First-principles data

compound & symmetry & system & functional & remark & result & lab value \\
\hline
monoclinic Pb$_4$Cd$_2$Te$_5$Se & C2/m, no. 12 & - & DFT (r2SCAN) & - & minimum first-shell coordination distance d$_{min}$ of Pb 3.035 Å; largest Pb–ligand distance in the first coordination shell 3.352 Å & - \\
monoclinic C$_6$HF$_2$N$_3$O$_6$ & C2, no. 5 & - & r²SCAN+D3(BJ) & doubtful & reciprocal of the direction-averaged inverse hole effective mass 3.721 m_0 & - \\
trigonal V$_2$MoSe$_4$Te$_2$ & P3m1, no. 156 & - & r²SCAN+rVV10 & - & total magnetic moment per atom 0.23 μ_B/atom & - \\
tetragonal WC (tungsten monocarbide) & P4/nmm, no. 129 & +0.75% biaxial strain in the (100) plane & DFT-PBEsol & - & atomic volume 10.4 Å3/atom & unstrained WC (P-6m2): volume = 10.38 Å³/atom (diffraction) \\
monoclinic Ba$_2$Cu$_2$Cd$_2$O$_5$ & C2/m, no. 12 & - & hybrid DFT (HSE06) & - & Debye characteristic temperature from elastic data 223.7 K & - \\
Pt2CoAl3 & P4/mmm & - & PET-OMat-S (machine-learned potential) & - & minimum optical phonon frequency ω$_{min}$ at the Γ point (imaginary modes negative) 49.63 cm-1 & - \\
monoclinic Mn$_5$Co$_2$Ni$_5$ & C2/m, no. 12 & - & PET-OMat-S (machine-learned potential) & without LO-TO splitting & highest-frequency Γ mode without LO–TO splitting 266 cm-1 & - \\
orthorhombic PbS (lead monosulfide) & Cmcm, no. 63 & - & r²SCAN+rVV10 & - & atomic volume 25.8 Å3/atom & PbS (Fm-3m): volume = 25.91 Å³/atom (150 K, diffraction) \\
orthorhombic CaPtO$_3$ & Cmcm, no. 63 & - & DFT (r2SCAN) & - & calculated energy band gap 1.57 eV & - \\
monoclinic C$_6$H$_{14}$O$_5$ & C2, no. 5 & at 3 GPa & DD-r²SCANH & - & calculated direct band gap 10.11 eV & - \\
rhombohedral SbInF$_6$ & R$\bar{3}$, no. 148 & - & SevenNet-0 (machine-learned potential) & doubtful: it relaxed to a cell whose proportions differ from the given one's by over 8% & atomic volume 18.7 Å3/atom & - \\
tetragonal Zr$_4$N$_2$O$_5$ & I4cm, no. 108 & +2% biaxial strain in the (110) plane, other dimensions held & MACE-MPA-0+D3(BJ) (machine-learned potential) & - & E$_{strained}$ − E$_{unstrained}$ 14.48 meV atom⁻¹; half-trace of the in-plane stress tensor (compression negative) 9.065 GPa & - \\
MnPdP & Pmmn & spins up-down-up-down & DFT (LDA) & - & largest on-site spin moment 0.013 μB & - \\
Mg3GeZn3O7 & R3m & - & DFT-PBEsol & - & reciprocal of the direction-averaged inverse hole effective mass 2.527 m_0 & - \\
Cd3Hg2S3Te2 & I-4m2 & - & Stillinger-Weber (force field) & - & shear modulus (VRH average) 23.54 GPa; VRH Young's modulus 61.35 GPa; c$_{11}$ 78.15 GPa; c$_{12}$ 31.93 GPa; c$_{13}$ 41.73 GPa; c$_{33}$ 81.45 GPa & - \\
antipolar orthorhombic hafnium(IV) oxide & - & - & DFT-PBEsol & - & CBM effective mass 1.16 m_0 & - \\
tetragonal Co$_4$CuAg & P4/mmm, no. 123 & - & PET-OMat-S (machine-learned potential) & - & atomic volume 12.2 Å3/atom & - \\
rhombohedral NaLiTa$_2$O$_6$ & R3, no. 146 & R3 order with 100% unlike pairs & G0W0+BSE & - & binding energy of the lowest zero-momentum exciton 0.674 eV; lowest optically allowed excitonic transition energy 4.614 eV; refractive index n at 589 nm with electron-hole interaction 2.155 & - \\
orthorhombic Ta$_3$O$_8$ & Pmma, no. 51 & - & hybrid DFT (HSE06) & - & calculated energy band gap 0.00 eV & - \\
orthorhombic RbAlS$_2$ & Ama2, no. 40 & - & r²SCAN0 & - & calculated direct band gap 5.250 eV; median of the energy distribution of optical transitions 9.273 eV & - \\
Cd2SiGeP3Sb & P1 & - & TASK & - & CBM effective mass 0.24 m_0 & - \\
PtCoO$_2$ delafossite & - & +3% uniaxial strain along [0001], other dimensions held & AM05 & - & calculated energy band gap 0.00 eV & unstrained PtCoO2 (delafossite 3R, R-3m): band gap = 0 eV (metallic, no gap) \\
trigonal WHfS$_2$Te$_2$ & P$\bar{3}$m1, no. 164 & - & r²SCAN+D3(BJ) & - & atomic volume 22.2 Å3/atom & - \\
tetragonal Ba$_2$Ni$_2$Pd$_2$Sb$_3$ & I$\bar{4}$m2, no. 119 & - & PBEsol+DMFT & doubtful: differences from other cells or methods may come from unequal k-meshes, smearings or other settings & highest long-lived on-site d-electron moment in the paramagnetic (PM) phase 0.412 μB; maximum instantaneous local moment of a d shell 0.977 μB; m*/m$_{band}$ 1.810 & - \\